Calculated properties

r²SCAN+rVV10 run on (010) W3Ag surface (Cmmm), film 8.8 angstroms in thickness finished: vacuum work function = 4.87 eV
HSE run on (110) half-Heusler YNiBi surface, film 6.8 angstroms in thickness (remark: doubtful: the step to a band edge, which was taken from another method's bands, may not hold here) finished: vacuum work function = 3.66 eV
GGA-PBEsol run on (100) LaNi2Ge2 surface (I4/mmm), film 6.2 angstroms in thickness finished: vacuum work function = 3.87 eV
GGA-PBE run on (111) alpha-Sn surface (Fd-3m), film thickness: 18.8 Å, termination: H finished: vacuum work function = 4.48 eV
GGA-PBE run on (100) PdNiGeSi surface (Pmn2_1), film 6.7 angstroms in thickness finished: vacuum work function = 4.47 eV
GGA-PBEsol run on MnAlGe, thin film exposing the (100) face, t ≈ 8 Å, outermost Mn atoms replaced with Cr finished: vacuum work function = 4.55 eV
r²SCAN run on TiGeSi (Fdd2), (010) surface, 8.6 Å film finished: vacuum work function = 3.72 eV
rVV10 run on C (Fmmm), nanosheet, 1-layer finished: vacuum work function = 4.28 eV [observed: C (P63/mmc): work function 4.8 eV (film, 7 layers, Kelvin probe force microscopy in ultra-high vacuum)]
LDA run on (100) NaZn2Ga2 surface (I4/mmm), film 5.9 angstroms in thickness finished: vacuum work function = 3.77 eV
r²SCAN run on (110) NbW2CrP2 surface (P4mm), film 4.5 angstroms in thickness (remark: doubtful) finished: vacuum work function = 4.63 eV
LDA run on (11-20) delta-WN surface, film 8.6 angstroms in thickness finished: vacuum work function = 4.80 eV [observed: WN (phase not stated): work function 5 eV]
r²SCAN run on (11-20) MnFeNi surface (P3m1), film 3.6 angstroms in thickness (remark: doubtful) finished: vacuum work function = 3.81 eV
GGA-PBE run on Li3Mg2, thin film exposing the (110) face, ≈9-Å-thick layer finished: vacuum work function = 3.24 eV
GGA-PBE run on (100) LaSi surface (Cmcm), film 6.9 angstroms in thickness finished: vacuum work function = 3.45 eV
GGA-PBEsol run on (010) ordered NbAs1.5P0.5 surface (Cm), film 10.0 angstroms in thickness finished: vacuum work function = 4.49 eV
GGA-PBEsol run on NiZn, thin film exposing the (110) face, t ≈ 8 Å, outermost Zn atoms replaced with Fe finished: vacuum work function = 4.75 eV
PBEsol+SOC run on PtAg (P-6m2), (11-20) surface, 5.6 Å film finished: vacuum work function = 4.71 eV
GGA-PBE run on WTe2, neutral V_Te defect (site 1 of 2) in a sheet, 36-atom supercell finished: vacuum work function = 4.45 eV
GGA-PBE run on CoTe2 (P-3m1), sheet, 3 layers finished: vacuum work function = 4.77 eV
GGA-PBEsol run on YPtCd (I4mm), (110) surface, 5.2 Å film finished: vacuum work function = 3.54 eV
GGA-PBEsol run on (11-20) TiNbN2 surface (P-6m2), film 7.3 angstroms in thickness finished: vacuum work function = 4.02 eV
LDA run on (110) B1 LaTe surface, film 6.8 angstroms in thickness finished: vacuum work function = 3.08 eV
MS2 run on (0001) CrSi2-type TaGe2 surface, film 11.2 angstroms in thickness finished: vacuum work function = 4.38 eV
GGA-PBEsol run on (100) ordered CoGe0.5Si0.5 surface (P2_1), film 8.9 angstroms in thickness finished: vacuum work function = 4.59 eV